Simulation summary

We ran r2SCAN+U on monoclinic ferric niobate [P2/c] and found that its rigidity modulus is 79 GPa and its Young modulus is 210 GPa.

When the (110) surface of antiperovskite Sc3InB [Pm-3m] is calculated with r2SCAN meta-GGA, the work function is 2.87 eV.

We ran HSE06 hybrid DFT on stannic sulfide [Fd-3m] (temperature: 300) and found that its largest eigenvalue of the κ_l tensor at 300 K (HSE06 + BTE) is 6.41 W m-1 K-1, its Tr(κ_L)/3 of the isotope-pure crystal at 300 K from the phonon Boltzmann equation with HSE06 is 6.53 W m-1 K-1, its HSE06-BTE ratio of four-phonon to total scattering for heat-conducting modes at T = 300 K is 4.0 %, its HSE06 BTE mean free path Λ_50 at 50% thermal conductivity accumulation at 300 K is 113.3 nm, its a-axis lattice thermal conductivity at 300 K (BTE, HSE06) is 6.41 W m-1 K-1 and its lattice thermal conductivity κ_b at 300 K from HSE06 BTE calculations is 6.41 W m-1 K-1. When SnS2 (P-3m1) is measured, the thermal conductivity is 3.45 W/(m K) (nanostructure, 16 nm, in the basal plane, 295 K, microfabricated thermoelectric measurement platform).

When the (0001) surface of Ca4Ta2O9 [P-3c1] is calculated with r2SCAN meta-GGA, the ionization potential is 3.97 eV.